crystal & symmetry & system & functional & remark & result & experiment \\
\hline
CoIrSi$_4$ & R$\bar{3}$m, No. 166 & - & GGA-PBEsol & - & density 7.268 g/cm³; mean distance to the nearest neighbour 2.312 Å; lattice constant a 3.845 Å; lattice constant c 19.46 Å; mean distance from the Ir site to its 8 nearest neighbours 2.449 Å & - \\
W6NiZn & Pm-3 & on the lattice of Ta6NiZn & GGA-PBEsol & - & mean distance to the nearest neighbour 2.612 Å; mean distance from the W site to its 14 nearest neighbours 2.951 Å & - \\
GaBaGeH & P3m1, No. 156 & keeping the SrGaGeH lattice & GGA-PBEsol & doubtful & mean distance to the nearest neighbour 2.121 Å & - \\
WTi & Pm$\bar{3}$m, No. 221 & -2.4% [111] uniaxial strain & EAM (force field) & - & lowest optical phonon at the zone centre (negative if imaginary) 244.9 cm⁻¹ & - \\
ordered Mg$_{0.5}$Zn$_{0.5}$O & P3m1, No. 156 & biaxial ε$_∥$ = -0.5%, (0001) plane & PET-OMat-S (machine-learned potential) & - & energy relative to the unstrained cell 0.363 meV/atom; mean in-plane stress, positive in tension -0.959 GPa & - \\
Ni$_2$Co$_3$Ru$_5$ & Cmmm, No. 65 & - & MACE-MPA-0 (machine-learned potential) & - & energy of formation 0.18 eV/atom & - \\
TaHf$_4$C$_5$ & R$\bar{3}$m, No. 166 & - & revPBE & - & calculated band gap 0.00 eV & - \\
cubic perovskite barium stannate & - & - & GW (G₀W₀@PBE) & - & calculated smallest direct gap 2.644 eV & smallest direct gap = 3.1 eV (cubic perovskite, single crystal, optical transmission) \\
Ni$_3$La$_7$ & P6$_3$mc, No. 186 & - & r2SCAN meta-GGA & - & volume 28.4 Å³/atom & volume = 28.83 Å³/atom (diffraction) \\
antifluorite potassium sulfide & - & - & vdW-DF-cx & - & calculated smallest direct gap 2.689 eV & - \\
MgZn3O4 & P3m1 & -1% uniaxial strain along [0001] & GGA-PBEsol & without LO-TO splitting & top optical phonon 585 cm-1 & - \\
wurtzite indium nitride & P6$_3$mc, No. 186 & -1.5% [0001] uniaxial strain & vdW-DF-cx & - & volume 16.0 Å³/atom & unstrained InN (P63mc): volume = 15.39 Å³/atom (diffraction) \\